Calculated properties

[PBEsol] NaKGeAs2 (Ima2), ε_biax = -1.5% in the (001) plane, all other strains zero: calculated smallest direct gap = 0.651 eV
[PBE0@PBE] ZnGaS2Cl (P2/m): calculated smallest direct gap = 2.526 eV
[PBE] SnGe2SiO8 (C2): calculated smallest direct gap = 2.842 eV
[PBE+D4] aluminium nitride, biaxially strained by +2.4% in the (0001) plane: calculated smallest direct gap = 3.762 eV; vs measured: unstrained AlN (hexagonal, P63mc): band gap = 6.0 eV
[r2SCANh] Sr2Cs5As3 (I4/mmm), biaxially strained by +1.5% in the (100) plane: calculated smallest direct gap = 0.701 eV
[HSE06@PBE] Al2PbS4 (Cccm): calculated smallest direct gap = 3.518 eV
[PBE0@PBE] ZnGeCl6, freestanding sheet: calculated smallest direct gap = 4.695 eV
[PBE] TaSbO5 (Cmcm): calculated smallest direct gap = 0.818 eV
[HSE06] Sc2Pb3O5F2 (I4/mmm): calculated smallest direct gap = 3.492 eV
[HSE06@PBE] tantalum(V) oxide (Cm): calculated smallest direct gap = 5.149 eV; vs measured: Ta2O5 (Amm2): band gap = 4.0 eV (powder, diffuse reflectance)
[PBE+D3(BJ)] ordered AlP0.25As0.75 (Pmm2): calculated smallest direct gap = 1.410 eV
[LDA+U] TiGe2O6 (C2): calculated smallest direct gap = 4.143 eV
[WC] rutile GeO2 (P42/mnm), +1.6% uniaxial strain along [100], other dimensions held: calculated smallest direct gap = 0.767 eV; vs measured: unstrained GeO2 (rutile, P42/mnm): band gap = 4.68 eV (10 K, optical absorption)
[HSE06@PBE] WMoSeTe3 (P3m1), at 2 GPa: calculated smallest direct gap = 1.351 eV
[GW (G0W0@PBE)] CdMgSTe (P3m1): calculated smallest direct gap = 1.638 eV
[HSE03] Al5NP2As2 (R3m), fixed Ga5NP2As2 cell: calculated smallest direct gap = 0.558 eV